Calculated properties

Q: What does DFT (PBEsol) give for Pt5NiPd4 (P4/mmm)?
A: The mass per unit volume is 16.91 g cm⁻³, the average distance from each atom to its closest neighbor is 2.693 angstrom, the unit-cell edge length a is 2.741 angstrom, the c-axis length is 19.08 angstrom and the average Pd-site bond length (12 nearest neighbors) is 2.751 angstrom.

Task: estimate the r2SCAN meta-GGA result for Ba2UZnO6 (Fm-3m) (+3% biaxial strain in the (001) plane).
Answer: mass per unit volume 7.337 g cm⁻³, average distance from each atom to its closest neighbor 2.237 angstrom, minimum first-shell coordination distance d_min of Zn 1.995 angstrom, maximum distance from Zn to its first-shell neighbors 2.237 angstrom and lattice strain perpendicular to the (001) planes -2.909 %

Q: What does DFT (PBEsol) give for Pb4ZnS4Te (I4/m) (remark: doubtful: the gap is so narrow that the bands may be inverted)?
A: The orientationally averaged effective hole mass (harmonic average) is 0.369 m_e.

Q: What does HSE06 hybrid DFT give for NaAgI6 (P-1) (ε_biax = +1.5% in the (001) plane, all other strains zero) (remark: doubtful)?
A: The orientationally averaged effective hole mass (harmonic average) is 0.994 m_e.

Task: estimate the EAM (force field) result for NiAg8 (I4/mmm).
Answer: polycrystalline shear modulus in the Voigt-Reuss-Hill approximation 35.09 GPa, aggregate Young's modulus Y (VRH) 95.27 GPa, stiffness matrix element C11 168.7 GPa, stiffness matrix element C12 65.86 GPa, stiffness matrix element C13 99.30 GPa and stiffness matrix element C33 137.4 GPa

Q: What does rev-vdW-DF2 give for alpha-MoO3 (Pnma)?
A: The mean atomic volume is 12.8 Å³ per atom.
In the lab, it shows a volume of 12.69 Å³/atom (diffraction).

Task: estimate the HISS result for C6H4ClNO2 (P-1) (pressure: 1.5 GPa).
Answer: calculated direct band gap 4.928 eV and orientationally averaged effective hole mass (harmonic average) 6.559 m_e

Q: What does HSE06 hybrid DFT give for SrPb2SnTe3S (Pm)?
A: The minimum first-shell coordination distance d_min of S is 2.789 angstrom and the maximum distance from S to its first-shell neighbors is 3.092 angstrom.

Task: estimate the DFT-LDA result for RuPb2 (P4/mmm).
Answer: density of states N(E) averaged over approximately E_F ± 0.2 eV 0.634 states/eV per atom, average Fermi velocity 3.485 10⁵ m/s, polycrystalline shear modulus in the Voigt-Reuss-Hill approximation 18.16 GPa, aggregate Young's modulus Y (VRH) 50.56 GPa, stiffness matrix element C11 150.1 GPa and stiffness matrix element C12 67.10 GPa

Task: estimate the DFT (PBEsol) result for TaFePd4 (Cmmm).
Answer: density of states N(E) averaged over approximately E_F ± 0.4 eV 0.691 states/eV per atom and largest on-site spin moment 2.341 μ_B

Q: What does DD-RSH-CAM give for CsTlCu2I4 (I222)?
A: The calculated direct band gap is 4.863 eV.

Q: What does DFT (PBEsol) give for Li4H16Sb3PC4O12 (P1)?
A: The calculated direct band gap is 3.541 eV.